Within DFT (LDA), ordered AlP0.4Sb0.6 (I-4m2) is found to have a theoretical bandgap energy of 0.62 eV. InTl5S4 (C2/m) was studied in hybrid DFT (HSE06), where its theoretical bandgap energy equals 0.91 eV. NiHf3C (Cmcm) was studied in HSEsol, where its theoretical bandgap energy equals 0.00 eV. Within HSEsol, MgZn2-type Re2Lu is found to have a theoretical bandgap energy of 0.00 eV. SnZn2Se2S2 (P2) was studied in hybrid DFT (HSE06), where its theoretical bandgap energy equals 1.74 eV. the ordered In0.6Ga0.4P0.2As0.8 (010) surface (Cm) (6.2 Å thin film) was studied in DFT (LDA), where its theoretical bandgap energy equals 0.48 eV. Within DFT-PBEsol, ScY4S4 (I4/m) is found to have a theoretical bandgap energy of 0.00 eV. Within hybrid DFT (HSE06), ordered Mg0.5Zn0.5Ag (P4/mmm) is found to have a theoretical bandgap energy of 0.00 eV. Within hybrid DFT (HSE06), Co2AsPS2 (Pm) is found to have a theoretical bandgap energy of 0.91 eV. the V2SiN2S2 (11-20) surface (P-6m2) (4.5 Å thin film) was studied in DFT (r2SCAN), where its theoretical bandgap energy equals 0.00 eV. Within HSEsol, the PtSrH4 (001) surface (Immm) (7.0 Å thin film) is found to have a theoretical bandgap energy of 2.95 eV. Within HSE12s, a (10-10)-oriented slab of Hf2Si (thickness of about 12 Å, with substitution of the outermost Hf by Ti) is found to have a theoretical bandgap energy of 0.00 eV. Within optB88-vdW, Sc3NiZn2 (Cmmm) is found to have a theoretical bandgap energy of 0.00 eV. Within hybrid DFT (HSE06), the Ga3ZnY4 (100) surface (Imm2) (6.0 Å thin film) is found to have a theoretical bandgap energy of 0.00 eV. the ordered Ba0.75Sr0.25 (001) surface (Cmcm) (6.8 Å thin film) was studied in HSE12s, where its theoretical bandgap energy equals 0.00 eV. Within HSE12, the Ir2Cr (001) surface (Cmcm) (10.6 Å thin film) is found to have a theoretical bandgap energy of 0.00 eV. Within DFT-PBEsol, the PdMnSrAs2 (100) surface (I-4m2) (4.2 Å thin film) (remark: doubtful: the gap is so narrow that the bands may be crossed or inverted) is found to have a theoretical bandgap energy of 0.07 eV. the Sn6Cu3AuCo2 (11-20) surface (P312) (3.5 Å thin film) was studied in DFT-PBEsol, where its theoretical bandgap energy equals 0.00 eV. A (110)-oriented slab of Fe2Ge (~11 Å thick) was studied in hybrid DFT (HSE06), where its theoretical bandgap energy equals 0.00 eV. Within SOGGA, Co3Ga2SnGe (C2/c) is found to have a theoretical bandgap energy of 0.00 eV. As measured, bulk MnS2 (Pa-3) has a band gap of 2.0 eV (approximate value quoted from Zhou et al.). A free-standing 2D crystal of MnS2 (P-3m1) (1-layer-thick film) was studied in LDA (VWN), where its theoretical bandgap energy equals 0.00 eV. the Hf6N5 (110) surface (C2/m) (13.7 Å thin film) was studied in SOGGA, where its theoretical bandgap energy equals 0.00 eV. the ordered Ga1.5Al0.5NAs (010) surface (Cm) (3.5 Å thin film) was studied in DFT (LDA), where its theoretical bandgap energy equals 2.14 eV. The (11-20) surface of Na2SrO2 (P-3m1) (7.5 Å film) was studied in hybrid DFT (HSE06), where its theoretical bandgap energy equals 2.99 eV. The (11-20) surface of Ti2GaC (R3m) (7.6 Å film) was studied in r2SCAN+SOC, where its theoretical bandgap energy equals 0.00 eV. Within DFT (LDA), a (111)-oriented slab of Ga6FeY2 (≈15-Å-thick layer, indices in the ordered crystal's lattice basis) is found to have a theoretical bandgap energy of 0.00 eV. Experiment gives TiMgO3 (R-3) a band gap of 3.7 eV (geikielite). Within hybrid DFT (HSE06), geikielite (TiMgO3) is found to have a theoretical bandgap energy of 5.37 eV. CuAuK4As2 (C2/m) was studied in vdW-DF-C09, where its theoretical bandgap energy equals 1.12 eV. A (10-10)-oriented slab of SnHgCa (thickness of about 8 Å, with substitution of the outermost Hg by Au) was studied in hybrid DFT (HSE06), where its theoretical bandgap energy equals 0.00 eV. Within r2SCAN0, H8N2IBr (P4mm) is found to have a theoretical bandgap energy of 5.91 eV. As measured, bulk ZrSi (phase not stated) has a band gap of 0 eV (metallic, no gap). The (100) surface of β-ZrSi (Cmcm) (5.6 Å film) was studied in AM05, where its theoretical bandgap energy equals 0.00 eV. Within HISS, the SnLiBr3 (11-20) surface (R3c) (10.8 Å thin film) is found to have a theoretical bandgap energy of 3.64 eV.